First-principles data

According to DFT-HSE06, TiNi₄Ge (C2/m, monoclinic) has a computed band gap of 0.00 eV.
According to DFT-HSE06, Li₃AmS₃ (R3̄, rhombohedral) has a computed band gap of 1.67 eV.
At the DFT-HSE06 level, Zn2Te3O8 (C2/c) shows a computed band gap of 4.75 eV. When it is measured, the band gap is 3.75 eV (single crystal, optical absorption).
At the DFT-HSE06 level, CoSn₂F₁₁ (Ibam, orthorhombic) shows a computed band gap of 3.22 eV.
At the DFT-HSE06 level, ScNbN₂ (P6₃/mmc, hexagonal) shows a computed band gap of 0.43 eV.
At the DFT-r2SCAN level, La₂YIn (I4/mmm, tetragonal) shows a computed band gap of 0.00 eV.
At the DFT-HSE06 level, CsPbVS₄ (P2₁/m, monoclinic) shows a computed band gap of 2.49 eV.
According to r²SCAN+rVV10, KAgYBr₆ (C2, monoclinic) has a computed band gap of 0.44 eV.
According to DFT-r2SCAN, TiTaZn₄ (F4̄3m, cubic) has a computed band gap of 0.00 eV.
At the DFT-HSE06 level, Li₃Tb₃ZrS₈ (R3̄m, rhombohedral) (remark: 4f levels left out) shows a computed band gap of 2.43 eV.
According to DFT-HSE06, C₁₁H₁₆ClN₅O₂ (Cc, monoclinic) has a computed band gap of 4.81 eV.
At the DFT-HSE06 level, NaAgHgCl₄ (Imma, orthorhombic) shows a computed band gap of 2.24 eV.
According to DFT-r2SCAN, Mg3Pd12Al (P4/mmm) has a computed band gap of 0.00 eV.
According to r²SCAN+rVV10, BaYAuSe₃ (P2₁/m, monoclinic) has a computed band gap of 0.70 eV.
According to DFT-HSE06, Pd₈Te₂Se (C2/m, monoclinic) has a computed band gap of 0.00 eV.
At the r²SCAN+rVV10 level, Pr₂USe₅ (Pnma, orthorhombic) (remark: 4f levels left out) shows a computed band gap of 0.32 eV.
At the DFT-r2SCAN level, Mg₂RhIn₅ (Cmcm, orthorhombic) shows a computed band gap of 0.00 eV.
At the DFT-HSE06 level, CsNa₂TeCl (Cmcm, orthorhombic) shows a computed band gap of 3.18 eV.
According to r²SCAN+rVV10, RuXeF₇ (P2₁/c, monoclinic) has a computed band gap of 1.94 eV.
According to DFT-HSE06, Fr₄NpF₁₀ (I4/m, tetragonal) has a computed band gap of 1.75 eV.
According to DFT-r2SCAN, La₂Pt₄AlGe₃ (P4̄m2, tetragonal) has a computed band gap of 0.00 eV.
At the DFT-HSE06 level, ScNbCo₂Bi₂ (Pmn2₁, orthorhombic) shows a computed band gap of 1.04 eV.
According to DFT-HSE06, Ba₁₁Ir₄O₂₄ (I4₁/a, tetragonal) has a computed band gap of 0.94 eV.
At the DFT-HSE06 level, Na₂CO₃·10H₂O (Cc, monoclinic) shows a computed band gap of 6.35 eV.
According to DFT-HSE06, ordered Rb₀.₅K₀.₅MnBr₃ (C2/c, monoclinic) has a computed band gap of 4.88 eV.
According to DFT-HSE06, Ni₅CoBr₁₂ (C2/m, monoclinic) has a computed band gap of 3.38 eV.
According to DFT-HSE06, CsLu2F8 (Cmmm) has a computed band gap of 3.50 eV.
According to DFT-HSE06, C₁₁H₁₂N₂O₃S (P1̄, triclinic) has a computed band gap of 3.66 eV.
At the DFT-HSE06 level, Cs₂CuCrS₄ (C2/c, monoclinic) shows a computed band gap of 1.40 eV.
According to DFT-r2SCAN, TiCuGa (Immm, orthorhombic) has a computed band gap of 0.00 eV.
According to r²SCAN+rVV10, Ba₂SrAs₂ (P3̄m1, trigonal) has a computed band gap of 0.61 eV.
According to r²SCAN+rVV10, Rb₃GaS₃ (C2/m, monoclinic) has a computed band gap of 3.05 eV.